Computed values

1. NbSe2Br2 (C2/m): rVV10 (remark: without LO-TO splitting) top zone-centre optical mode 321 1/cm
2. monoclinic ordered InAs0.25P0.25Sb0.5 (Cm), +3.6% shear strain between [010] and [100]: PET-OMat-S (machine-learned potential) wavenumber of the lowest-lying optical phonon at the Brillouin zone centre (negative if imaginary) 33.77 1/cm
3. orthorhombic IrSr2Zn (Amm2): HSE06 density of states N(E) averaged over approximately EF ± 0.2 eV 0.413 states/eV per atom, average vF 4.697 10⁵ m/s
4. tetragonal CoFeSi2Sr (I-4m2): rSCAN density of states N(E) averaged over approximately EF ± 0.2 eV 0.571 states/eV per atom
5. tetragonal CoTa3 (P4/mmm): HSE06 (remark: without LO-TO splitting) top zone-centre optical mode 217 1/cm
6. tetragonal F4LaRb (P4/mmm): PBEsol bulk modulus B0 57 GPa
7. rhombohedral ordered Mg0.5Hg0.5S (R-3m): N12 ΔEf -0.6 eV/atom
8. trigonal AgPd2Sn2 (P-3m1): r2SCAN lattice constant a 4.556 Å, lattice parameter c 5.470 Å, density 9.425 g/cm3, average nearest-neighbor distance 2.729 Å
9. monoclinic AlAsGa2SSe2 (Cm): PET-OMAD-S (machine-learned potential) bulk modulus B0 36 GPa
10. rhombohedral ordered Sn0.125Ge0.875 (R3): PBEsol wavenumber of the lowest-lying optical phonon at the Brillouin zone centre (negative if imaginary) 50.90 1/cm
11. tetragonal Cs2H4Mg (I4/mmm): PBEsol+SOC ΔEf -0.3 eV/atom
12. SiC (Amm2): MS1 mean atomic volume 11 Å³ per atom; vs experimental value: SiC (24-layer polytype, R3m): volume 10.37 Å³/atom (diffraction)
13. monoclinic AgBrF4Na4 (Cm): PET-MAD-S 1.6 (machine-learned potential) highest Gamma-point phonon wavenumber of the calculated cell 357.3 1/cm
14. orthorhombic Lu2PRu (Amm2): BEEF-vdW density of states N(E) averaged over approximately EF ± 0.2 eV 0.523 states/eV per atom, average vF 3.398 10⁵ m/s
15. Cu2SiS3 (Cmc21): PBEsol static εr 11
16. BaBi2S4 (R-3m): r2SCAN+rVV10 calculated minimum direct band gap 1.277 eV